DFT results

According to SevenNet-0 (machine-learned potential), Mg$_3$Pt$_2$Al$_4$ [C2/m] has a bulk modulus K of 81 GPa.

According to OFR2, nickel has a net magnetization of 0.67 μB per atom. Experimentally, Ni (Fm-3m) has a saturation moment per atom of 0.6 μB (bulk value).

According to DFT-HSE06, LiNiC$_2$O$_6$ [R$\bar{3}$] has a net magnetization of 0.10 μB per atom.

At the MACE-MPA-0 (machine-learned potential) level, Hf$_3$RuRh$_2$ [P4/mmm] shows a mean atomic volume of 17.4 Å³/atom.

At the DFT-PBEsol level, CsFe$_2$Sb$_2$ [I4/mmm] shows a mean atomic volume of 24.0 Å³/atom. Experiment gives it a volume of 24.62 Å³/atom (diffraction).

According to DFT-HSE06, Ca$_5$PdAg$_4$ [P4/mmm] has a C33 of 55.62 GPa, a C44 of 20.80 GPa, a Poisson's ratio (Voigt–Reuss–Hill average) of 0.291, a v$_L$ (polycrystal) of 3.627 km s⁻¹, a transverse wave speed c$_T$ in a polycrystalline solid of 1.969 km s⁻¹ and a Debye temperature derived from elastic moduli of 222.2 K.

At the rev-vdW-DF2 level, TiPtO4 [Imm2] shows a reflectance at 589 nm of 33.21 %, a refractive index n (λ = 589 nm) of 3.547, an extinction coefficient at 589 nm of 0.754, a refractive index n (λ = 193 nm) of 1.829 and an extinction coefficient at 193 nm of 1.747.

At the rMGGAC level, Rh$_3$AgCu$_2$Al$_2$ [Pmmm] shows a density of states within about 0.2 eV of the Fermi energy of 0.371 states/eV per atom.

At the PET-OMAD-S (machine-learned potential) level, Pb$_3$Hg$_2$S$_2$Te$_3$ [Cm] shows a lowest zone-center optical phonon frequency (negative if imaginary) of -39.63 cm^-1.

According to SCAN+rVV10, ordered Sn$_{0.5}$Ge$_{0.5}$O$_2$ [I4$_1$/amd] has a mean atomic volume of 11.4 Å³/atom.

According to DFT-HSE06, Fe$_3$Rh$_2$PtNi$_2$ [Cm] has a density of states within about 0.2 eV of the Fermi energy of 0.351 states/eV per atom, a spin polarisation near the Fermi level of -39.77 % and a maximum local spin moment of 3.489 Bohr magnetons.

At the SevenNet-l3i5 (machine-learned potential) level, Be$_2$CuInTe$_4$ [I$\bar{4}$2m] shows a C44 of 25.58 GPa, a Poisson's ratio (Voigt–Reuss–Hill average) of 0.308, a v$_L$ (polycrystal) of 3.664 km s⁻¹, a transverse wave speed c$_T$ in a polycrystalline solid of 1.929 km s⁻¹ and a Debye temperature derived from elastic moduli of 213.2 K.

According to DFT-PBEsol, MnFeCo3Pt3 [P4mm] has a density of states within about 0.2 eV of the Fermi energy of 1.139 states/eV per atom, a spin polarisation near the Fermi level of -6.23 % and a maximum local spin moment of 2.971 Bohr magnetons.

According to SevenNet-l3i5 (machine-learned potential), Au$_6$In$_2$Ag [C2/m] has an E$_{form}$ of -0.13 eV per atom.

At the HSE06@PBE level, LaYAl$_2$O$_6$ [Imm2] shows a calculated VBM–CBM gap of 6.00 eV.

At the HSEsol level, Sr$_4$SbAsBr$_2$ [P2$_1$/m] shows a calculated E$_g$^dir of 1.456 eV.

According to PET-OMAD-S+D3(BJ) (machine-learned potential), Ta$_2$SnO$_6$ [C2/c] has a mean atomic volume of 12.6 Å³/atom. In the lab, Ta2SnO6 (Cc) shows a volume of 12.85 Å³/atom (diffraction).

According to DFT-PBEsol, ZrFe$_2$In$_5$ [I4/mmm] has a mean atomic volume of 18.6 Å³/atom.

According to r2SCAN-L, ZrCrSi$_4$C$_6$ [Pmm2] (under uniaxial strain of -2% in the [001] direction) has a calculated VBM–CBM gap of 0.00 eV.

At the DFT-HSE06 level, tetragonal calcium titanium oxide (under uniaxial strain of +2.4% in the [100] direction) shows a cell parameter along the c axis of 7.710 Å, a mass density of 3.998 g/cc, a mean distance to the closest neighbouring atom of 2.040 Å, a distance from calcium to the closest atom in its first coordination shell of 2.445 Å, a distance from Ca to its farthest first-shell neighbor of 2.745 Å and an average lateral strain of -0.539 %. When unstrained CaTiO3 (Pnma) is measured, the density is 4 g/cm³. When unstrained CaTiO3 (tetragonal, I4/mcm) is measured, a = 5.498, c = 7.783 Å (high-temperature phase, between 1498 and 1634 K).

According to HISS, ordered Ge$_{6.5}$Si$_{0.5}$C [Cm] has a calculated VBM–CBM gap of 0.00 eV.

According to v2-sregTM, WNi$_5$Al$_4$ [P4/mmm] (biaxial ε$_∥$ = -3%, (001) plane) has a density of states within about 0.2 eV of the Fermi energy of 0.584 states/eV per atom.

According to BEEF-vdW, Zr$_2$MoC$_2$ [P$\bar{6}$m2] has a mean atomic volume of 14.5 Å³/atom.

At the CAM-B3LYP level, wurtzite-kesterite copper zinc silicon sulfide shows a calculated E$_g$^dir of 6.046 eV. In experiments on Cu2ZnSiS4 (wurtz-stannite, Pmn21), the smallest direct gap is 3.48 eV (single crystal, E parallel to c, extrapolated to 0 K, piezoreflectance).

At the DFT-r2SCAN level, copper(II) carbodiimide [R$\bar{3}$m] (under uniaxial strain of -1.5% in the [0001] direction) shows a lattice constant a of 3.184 Å, a cell parameter along the c axis of 13.75 Å, a mass density of 4.273 g/cc, a mean distance to the closest neighbouring atom of 1.454 Å, a distance from nitrogen to the closest atom in its first coordination shell of 1.231 Å and a distance from N to its farthest first-shell neighbor of 1.231 Å.

According to B3LYP, Hg$_3$SeTe$_2$ [I$\bar{4}$m2] (at 4 GPa) has a calculated E$_g$^dir of 0.257 eV.

According to DFT-HSE06, Ca2MgGeN [P4/mmm] has a density of states within about 0.2 eV of the Fermi energy of 0.301 states/eV per atom, a Voigt–Reuss–Hill shear modulus of 53.24 GPa, an isotropic Young's modulus in the Voigt–Reuss–Hill (VRH) scheme of 125.8 GPa, a C11 of 125.7 GPa, a C12 of 16.87 GPa and a C13 of 42.02 GPa.

According to SCAN, TiTaIrNi$_5$ [Pmm2] (remark: doubtful: it includes the strain energy of another functional's geometry) has an E$_{form}$ of -0.48 eV per atom.

At the DFT-r2SCAN level, K$_4$HF$_3$ [Pm$\bar{3}$m] shows an E$_{form}$ of -2.28 eV per atom.

According to PET-OMat-S (machine-learned potential), Hf$_5$Tl$_2$N$_3$ [R$\bar{3}$m] has a mean atomic volume of 16.1 Å³/atom.

At the SevenNet-l3i5 (machine-learned potential) level, CeCoNiP$_2$ [P4/nmm] shows a mean atomic volume of 14.6 Å³/atom.

At the DFT-PBEsol level, WFeNi$_6$ [P4/mmm] (at 2.5 GPa) shows a lattice constant a of 3.538 Å, a cell parameter along the c axis of 7.029 Å, a mass density of 11.17 g/cc, a mean distance to the closest neighbouring atom of 2.483 Å, a distance from nickel to the closest atom in its first coordination shell of 2.477 Å and a distance from Ni to its farthest first-shell neighbor of 2.510 Å.